Calculations on tin dioxide [#154] with r2SCAN yield a volume of 17 Å^3/atom. As measured, SnO2 (P42/mnm) has a volume of 11.92 Å³/atom (diffraction).
With MACE-MPA-0 (machine-learned potential), we obtain for MoCr₆Co intermetallic [#187] a volume of 12 Å^3/atom.
Calculations on cesium strontium aluminum germanide (CsSrAl₇Ge) [#99] with PBE yield a volume of 24 Å^3/atom.
Calculations on BaFe2PbO6 [P4/mmm] (-1.6% biaxial strain in the (001) plane) with PBEsol yield a volume of 11 Å^3/atom.
Calculations on Ga₂AlBN₄ [#6] with SevenNet-l3i5 (machine-learned potential) yield a volume of 10 Å^3/atom.
With PBE, we obtain for calcium hexaboride [#221] ((110) in-plane biaxial strain of +1.6%) a volume of 10 Å^3/atom. When unstrained CaB6 (Pm-3m) is measured, the volume is 10.17 Å³/atom (diffraction).
With optB88-vdW, we obtain for MoPBr [P-6m2] (at 3 GPa) a volume of 18 Å^3/atom.
Calculations on cadmium aluminate [#82] (P = 4 GPa) with PBEsol yield a volume of 13 Å^3/atom.
With PET-OMat-S (machine-learned potential), we obtain for WC-type tantalum carbide a volume of 12 Å^3/atom. Experiment gives TaC (Fm-3m) a volume of 11.04 Å³/atom (diffraction).
Calculations on AlBN₂ [#160] (+1% [0001] uniaxial strain) with PBEsol yield a volume of 8 Å^3/atom.
With PBEsol, we obtain for wurtzite indium nitride [#186] a volume of 15 Å^3/atom. In experiments on InN (P63mc), the volume is 15.39 Å³/atom (diffraction).
Calculations on titanium aluminum nitride (Ti₃AlN) [#221] (+3% [110] uniaxial strain) with RPBE yield a volume of 14 Å^3/atom.
Calculations on scandium gallium aluminum oxide (ScGaAl₂O₆) [#146] (R3 ordering, 50% unlike pairs) with SevenNet-l3i5 (machine-learned potential) yield a volume of 10 Å^3/atom.
With rev-vdW-DF2, we obtain for GeSi₅C₅Sn [#156] a volume of 13 Å^3/atom.
Calculations on thorium palladium hydride (ThPd₂H₂) [#191] with r2SCAN yield a volume of 14 Å^3/atom.
With GFN1-xTB (tight binding), we obtain for Bi2Te3 [Pnma] a volume of 29 Å^3/atom. Measurements on Bi2Te3 (R-3m) find a volume of 33.87 Å³/atom (diffraction).